Simulation summary

We ran rev-vdW-DF2 on orthorhombic Au₂GeSe₃ (space group Imm2) and found that its volume per atom is 26.0 Å³/atom.

When Ba2STe (space group R3m) is calculated with r²SCAN, the volume per atom is 50.8 Å³/atom.

When hexagonal LiIO₃ (lithium iodate) (space group P6₃) (-0.8% biaxial strain parallel to (0001)) is calculated with PBEsol, the volume per atom is 12.6 Å³/atom. In the lab, unstrained LiIO3 (P63) shows a volume of 13.44 Å³/atom (diffraction).

When trigonal SnZn₆Y₂ (space group P3̄m1) is calculated with PET-MAD-S 1.6 (machine-learned potential), the volume per atom is 18.6 Å³/atom.